MACE-MPA-0 (machine-learned potential) run on Ir1 La4 O7 (C2/m, No. 12) finished: volume = 15.7 Å³ per atom
r2SCAN+D3(BJ)-ATM run on C4H8N2O2Se (P-1, No. 2), +0.5% equibiaxial strain in (010) finished: volume = 9.8 Å³ per atom
PBEsol run on SrS4 (C2/c) finished: mean distance from the S site to its first shell of neighbours = 2.002 Å
PBEsol run on Ni3Sn (P63/mmc), +2% uniaxial strain along [0001], other dimensions held finished: theoretical band gap = 0.00 eV [observed: unstrained Ni3Sn (P63/mmc): band gap 0 eV (metallic, no gap)]